formula; symmetry; system; functional; remark; result; measured
WHfO4; Cmmm, orthorhombic; -; PW91; -; mean density of states in a window of roughly ±0.2 eV centred on E_F 0.760 states/eV per atom; -
Gd3IrNi; C2/m; -; PBE+U; -; total magnetic moment per atom 4.44 μB/atom; -
Pb2SbVO6; Amm2; +2% uniaxial strain along [010]; DFT-HSE06; -; total magnetic moment per atom 0.18 μB/atom; -
YNi4Al; P-6m2, hexagonal; -; SevenNet-0 (machine-learned potential); -; lowest Γ-point phonon frequency excluding acoustic modes (imaginary reported as negative) 55.03 cm⁻¹; -
HfPtS4; C2/m, monoclinic; -; r²SCAN+rVV10; -; average distance from the Hf site to its 6 nearest neighbors 2.536 Å; -
BaAu2PbO4; C2/m, monoclinic; -; DFT-PBE; -; V/N 20.2 Å3/atom; -
FePt2Ni9; P4/mmm, tetragonal; +3% biaxial strain parallel to (110); CHGNet 0.3.0 (machine-learned potential); -; "energy difference ΔE with respect to the unstrained lattice 14.51 meV/atom; mean in-plane stress σ_∥ (positive = tensile) 6.622 GPa"; -
ordered Si2.5Sn0.5C2; R3m, rhombohedral; pressure: 10 GPa; DFT-PBEsol; -; V/N 12.6 Å3/atom; -
fluorite-type PtGa2; -; -0.8% biaxial strain parallel to (001); DFT-PBE; -; lowest Γ-point phonon frequency excluding acoustic modes (imaginary reported as negative) 155.9 cm⁻¹; -
W3ReS2Se6; P3m1, trigonal; -; GFN1-xTB (tight binding); doubtful: it relaxed to a cell whose proportions differ from the given one's by over 8%; "mean density of states in a window of roughly ±0.4 eV centred on E_F 0.282 states/eV per atom; polycrystalline shear modulus in the Voigt-Reuss-Hill approximation 27.02 GPa; E_VRH 68.20 GPa; stiffness matrix element C11 125.5 GPa; stiffness matrix element C12 29.61 GPa; stiffness matrix element C13 12.35 GPa"; -
Sn2SiGe3; Cm; +1.5% uniaxial strain along [010], other dimensions held; DFT (LDA); -; mean density of states in a window of roughly ±0.4 eV centred on E_F 0.105 states/eV per atom; -
WSTe; -; atomically thin sheet, ε_biax = +1% in plane; Stillinger-Weber (force field); -; lowest Γ-point phonon frequency excluding acoustic modes (imaginary reported as negative) 140.3 cm⁻¹; -
Al2Cu; I4/mcm, tetragonal; pressure: 9 GPa; SevenNet-0 (machine-learned potential); -; V/N 13.6 Å3/atom; Al2Cu (I4/mcm) at ambient pressure: volume = 14.96 Å³/atom (diffraction)
VSnS4; P-3m1; -1% uniaxial strain along [1-100]; PBE+D3(BJ); -; total magnetic moment per atom 0.17 μB/atom; -
CdIn2GeO6; P-6m2, hexagonal; pressure: 15 GPa; LAK; -; mean density of states in a window of roughly ±0.2 eV centred on E_F 0.066 states/eV per atom; -
Mg10TlIn; C2, monoclinic; -1.2% biaxial strain parallel to (001); revTPSS; -; theoretical energy gap 0.00 eV; -
Li4Cr3NiO8; C2/m; -; PBE+U; -; total magnetic moment per atom 0.62 μB/atom; -
TaVSe5; I4mm, tetragonal; -; DFT-PBE; doubtful; maximum local spin moment 0.281 μ_B; -
ordered InP0.6Sb0.4; I-4m2, tetragonal; -; DFT-PBEsol; -; bulk modulus B 55 GPa; -
ordered Hf0.25Zr0.75S2; Pmm2, orthorhombic; -; DFT-PBE; -; "crystallographic density D_x 4.723 g/cc; mean nearest-neighbour distance 2.547 Å; unit cell dimension a 4.411 Å; unit-cell parameter b 8.813 Å; lattice constant c 6.410 Å; average distance from the S site to its 2 nearest neighbors 2.550 Å"; -
ordered W0.25Mo0.75S2; Pm, monoclinic; -; PBE+D3(BJ); -; mean density of states in a window of roughly ±0.4 eV centred on E_F 0.324 states/eV per atom; -
hafnium orthosilicate; P2_1, monoclinic; -2% biaxial strain parallel to (001); MACE-MPA-0 (machine-learned potential); -; V/N 19.7 Å3/atom; unstrained HfSiO4 (I41/amd): volume = 10.73 Å³/atom (diffraction)
Al6N5As; R32, rhombohedral; -; rVV10; -; V/N 15.4 Å3/atom; -
ordered Hf0.25Zr0.25Ti0.5O2; Imm2, orthorhombic; -; SevenNet-0 (machine-learned potential); -; V/N 11.9 Å3/atom; -